Calculations on cubic Mn₃RhN [No. 221] (at 12 GPa) with PBE+rVV10L yield an average volume per atom of 10.1 Å³ per atom.
With PBE+D3(BJ), we obtain for monoclinic CdZnCl₄ [No. 10] a cell parameter a of 6.198 Å, a lattice constant b of 3.698 Å, a c-axis lattice parameter of 6.453 Å, a ρ of 3.811 g/cm3, a mean NN distance of 2.508 Å and a lattice angle β of the conventional cell of 109.7 °.
Calculations on Na8Ti3SnO12 [C2] with HSE03 yield a theoretical band gap of 4.42 eV.
With GGA-PBEsol, we obtain for monoclinic CdZnS₂ [No. 8] (+3.6% shear strain between [100] and [010]) a mean NN distance of 2.373 Å, a shortest Zn–neighbor distance in the first coordination shell of 2.308 Å and a largest Zn–ligand distance in the first coordination shell of 2.377 Å.
Calculations on tetragonal CoNi₂Al₂ [No. 139] with MACE-MPA-0 (machine-learned potential) (remark: without LO-TO splitting) yield a highest phonon wavenumber at q = 0 (without LO–TO splitting) of 310 cm^-1.
With PW91, we obtain for rock-salt TiN an average volume per atom of 9.6 Å³ per atom. Experimentally, it has a volume of 9.49 Å³/atom (diffraction).
Calculations on monoclinic ZrTi₃Si₄ [No. 6] with LDA (VWN) yield a theoretical band gap of 0.00 eV.
With GGA-PBEsol, we obtain for hexagonal Sc₂O₃ [No. 191] (on the lattice of Y2O3) a theoretical band gap of 1.28 eV. As measured, unstrained Sc2O3 (Ia-3) has a band gap of 6.0 eV (approximate).
Calculations on tetragonal SnSiC₂ [No. 115] (-0.5% biaxial strain in the (100) plane) with PET-OMat-S (machine-learned potential) yield an E(ε) − E(0) of 0.797 meV atom⁻¹ and an avg. in-plane stress (+ = tension) of -1.935 GPa.
With GGA-PBE, we obtain for cubic MnFe₃ [No. 221] (+1.5% biaxial strain in the (001) plane) (remark: doubtful) a softest optical mode frequency at q = 0 (negative if unstable) of 137.7 cm^-1.
Calculations on tetragonal BaCuSeF [No. 129] with GGA-PBEsol yield an average electron effective mass of 0.43 m₀.
With MS2, we obtain for tetragonal CdZnTe₂ [No. 115] (-0.8% uniaxial strain along [001]) an average electron effective mass of 0.09 m₀.
Calculations on ScInO3 [C2/m] (on the lattice of ScGaO3) with GGA-PBE yield a harmonic average of the effective mass of holes over crystal directions of 1.014 m₀.
With GGA-PBEsol, we obtain for rhombohedral MnSiO₃ [No. 161] (at 2.5 GPa) a largest local spin magnetic moment μ_spin of 4.454 μB.
With RPBE, we obtain for L12 HfRh₃ (at 8 GPa) an average DOS within approximately ±0.2 eV of the Fermi level of 0.894 states/eV per atom and a ⟨vF⟩ of 4.253 10⁵ m/s.
Calculations on a free-standing 2D crystal of MoS₂ (+1% uniaxial strain along a shortest lattice vector) with DFT-LDA (remark: without LO-TO splitting) yield a highest phonon wavenumber at q = 0 (without LO–TO splitting) of 477 cm^-1.
With HSE, we obtain for trigonal LiCrOS [No. 156] (remark: not the ground state) a magnetic moment per atom of 0.75 μ_B/atom.
Calculations on Bi2Te3 [R-3m] (+1% biaxial strain in the (0001) plane) with GFN1-xTB (tight binding) yield an average volume per atom of 30.4 Å³ per atom. When unstrained Bi2Te3 (R-3m) is measured, the volume is 33.95 Å³/atom (diffraction).
With HSE06@PBE, we obtain for SnGeSSe [Pm] a theoretical lowest direct bandgap of 1.328 eV.
Calculations on Na [Im-3m] with GGA-PBE yield a ρ of 1.029 g/cm3, a mean NN distance of 3.639 Å, a cell parameter a of 4.202 Å and a mean Na-site bond distance (CN = 8) of 3.639 Å. In experiments on it, the density is 0.98 g/cm³ (288 to 293 K) and a = 4.291 Å (bcc).
With PET-MAD-S 1.6 (machine-learned potential), we obtain for trigonal Al₈P₂As₃Sb₃ [No. 156] (+2.4% uniaxial strain along [0001], other dimensions held) an E(ε) − E(0) of 5.859 meV atom⁻¹ and a uniaxial normal stress (compression negative) of 3.132 GPa.
Calculations on tetragonal Ba₃ZrSn₂O₉ [No. 123] (+2.4% biaxial strain in the (001) plane, other dimensions held) with GGA-PBE yield a harmonic average of the effective mass of holes over crystal directions of 2.042 m₀, an E(ε) − E(0) of 15.78 meV atom⁻¹ and an avg. in-plane stress (+ = tension) of 7.031 GPa.
Calculations on tetragonal Fe₇CoPdNi₅ [No. 99] (-1.5% biaxial strain in the (001) plane) with GGA-PBEsol yield a magnetic moment per atom of 1.60 μ_B/atom.
Calculations on cubic GaAs with r²SCAN yield a ν (Hill average) of 0.239, a Vickers hardness predicted by an empirical model of 6.886 GPa, an aggregate compressional wave velocity VP of 5.022 km s⁻¹, an isotropic aggregate VS of 2.940 km s⁻¹ and a θD from elastic constants of 342.4 K. Experiment gives GaAs (F-43m) a Poisson's ratio of 0.24, a Knoop hardness of 731 kgf/mm² (298 K), a longitudinal speed of sound of 5.24 km/s, a transverse speed of sound of 3.35 km/s (300 K) and a Debye temperature of 344 K (0 K).